HSEsol run on cubic HgIr3N [#221] finished: calculated band-gap energy = 0.0 eV
LDA run on trigonal YGe2SbTe5 [#156] finished: formation energy from the elements = -0.5 eV atom⁻¹
PBEsol run on SnGeSi2O8 [Pmmm] finished: volume per atom = 9 Å3/atom
PBE+D3(BJ) run on hexagonal ReZrS4 [#187], -0.5% biaxial strain in the (0001) plane finished: volume per atom = 19 Å3/atom
SCAN run on tetragonal CsO2, -2% biaxial strain in the (001) plane finished: average DOS within approximately ±0.2 eV of the Fermi level = 2.269 states/eV per atom, mean Fermi speed = 0.970 10⁵ m/s, strain energy = 4.614 meV/atom, mean in-plane normal stress in the tension-positive convention = -1.437 GPa
MACE-MPA-0 (machine-learned potential) run on tetragonal SnPbLi2 [#123], +3% uniaxial strain along [110], other dimensions held finished: lowest ω_opt(Γ) (< 0 if imaginary) = -27.38 cm^-1
LDA run on orthorhombic TiPbO4 [#65] finished: longest Ti–X distance (X = first-shell neighbor) = 1.976 Å
LDA run on LiCuAl2 [Fm-3m], on the lattice of LiPdAl2 finished: lowest ω_opt(Γ) (< 0 if imaginary) = 184.4 cm^-1
PBE run on orthorhombic MgBaSe2O7 [#40] finished: volume per atom = 14 Å3/atom
optB88-vdW run on tetragonal SnTi2Ba3O9 [#123], at 8 GPa (remark: doubtful) finished: hole effective mass m_h* harmonically averaged over directions = 1.182 m_0
HSE06@PBE run on rhombohedral SnCd2GeO6 [#146], +0.5% biaxial strain in the (0001) plane finished: calculated minimum vertical band gap = 2.027 eV
PET-MAD-S 1.6 (machine-learned potential) run on rhombohedral TaHfN2 [#160] finished: formation energy from the elements = -1.3 eV atom⁻¹
GFN1-xTB (tight binding) run on WMo3S6Se2 [P3m1], +1% biaxial strain in the (0001) plane (remark: doubtful: it relaxed to a cell whose proportions differ from the given one's by over 8%) finished: volume per atom = 18 Å3/atom
PBE run on CuPt-ordered GaAlAs2 [R3m], at 1 GPa finished: a = 4.040 Å, lattice constant c = 19.78 Å, density = 4.393 g/cc, average nearest-neighbour interatomic distance = 2.471 Å, d_min(Al–first shell) = 2.469 Å, longest Al–X distance (X = first-shell neighbor) = 2.471 Å
PBEsol run on orthorhombic SnSeO4 [#62] finished: hole effective mass m_h* harmonically averaged over directions = 1.280 m_0, Voigt–Reuss–Hill shear modulus = 11.02 GPa, isotropic Young's modulus in the Voigt–Reuss–Hill (VRH) scheme = 28.27 GPa, Poisson's ratio (Voigt–Reuss–Hill average) = 0.283, aggregate compressional wave velocity V_P = 2.789 km/s
PBEsol run on fluorite-type PtSn2 [Fm-3m] finished: volume per atom = 22 Å3/atom; vs experiment: volume 22.19 Å³/atom (diffraction)
PET-OMAD-S (machine-learned potential) run on B5P3N2 [R3m] finished: volume per atom = 9 Å3/atom
MACE-MPA-0 (machine-learned potential) run on hexagonal Co6MoTi [#187], -2.4% biaxial strain in the (0001) plane finished: volume per atom = 11 Å3/atom
LDA run on TlSe-type InTlTe2 [#140], on the lattice of TlInSe2 finished: average DOS within approximately ±0.2 eV of the Fermi level = 0.087 states/eV per atom
PBE+U run on orthorhombic VLiRb2O4 [#36] finished: a = 5.966 Å, unit-cell parameter b = 11.98 Å, lattice constant c = 7.995 Å; vs experiment: a = 5.879, b = 11.701, c = 7.933 Å (on the paper's own axes)
LAK run on trigonal AlTa2TiC2 [#156], +3.38% shear strain between [11-20] and [0001] finished: average DOS within approximately ±0.4 eV of the Fermi level = 0.310 states/eV per atom
r²SCAN run on C [Fd-3m], +1% biaxial strain in the (001) plane finished: strain energy = 3.967 meV/atom, mean in-plane normal stress in the tension-positive convention = 11.59 GPa
SevenNet-0 (machine-learned potential) run on rock-salt SiC [Fm-3m] finished: volume per atom = 8 Å3/atom; vs experiment: SiC (R3m): volume 10.35 Å³/atom (diffraction)
HSE06 run on H-LaBO3, +1% uniaxial strain along [001] finished: calculated minimum vertical band gap = 6.527 eV